DFT results

HfVNb2N2 (Amm2, orthorhombic) by MACE-MPA-0 (machine-learned potential) => cell volume per atom 13 A^3/atom
CaAuCd3 (I4mm) by MACE-MPA-0 (machine-learned potential) => cell volume per atom 25 A^3/atom
MoCo (R-3m) by DFT-LDA (remark: not the ground state) => cell volume per atom 12 A^3/atom
Cu3Ag (P63/mmc) by DFT (PBEsol) => cell volume per atom 13 A^3/atom
ScBiTe (P4/nmm, tetragonal) by SCAN+rVV10 => cell volume per atom 27 A^3/atom
CoAg (R-3m, rhombohedral) by EAM (force field) => cell volume per atom 14 A^3/atom
CdCoF5 (Immm), spins alternating (110) planes by N12 => cell volume per atom 14 A^3/atom
Cu2Sn3GeTe6 (C2/m, monoclinic) by r2SCAN meta-GGA => cell volume per atom 27 A^3/atom
La4CuO7 (C2/m) by DFT (PBEsol) => cell volume per atom 15 A^3/atom
HRhS2 (Pmn21), +1.6% biaxial strain in the (010) plane by r2SCAN+rVV10 => cell volume per atom 16 A^3/atom
Ir3WO8 (Immm) by r2SCAN meta-GGA => cell volume per atom 11 A^3/atom
Cu2ZnSiS2Se2 (Fmm2, orthorhombic) by r2SCAN meta-GGA => cell volume per atom 19 A^3/atom
cesium cobalt trichloride (P63/mmc, hexagonal) by PET-OMat-S (machine-learned potential) => cell volume per atom 28 A^3/atom; vs experiment: volume = 27.09 Å³/atom (diffraction)
AgLi2LaBi2 (P-3m1, trigonal) by r2SCAN meta-GGA => cell volume per atom 25 A^3/atom
Zr2TiPtS8 (P2/m), +2.4% uniaxial strain along [010] by r2SCAN+D3(BJ) => cell volume per atom 21 A^3/atom
Fe2NiSn3 (Cmmm) by BEEF-vdW => cell volume per atom 18 A^3/atom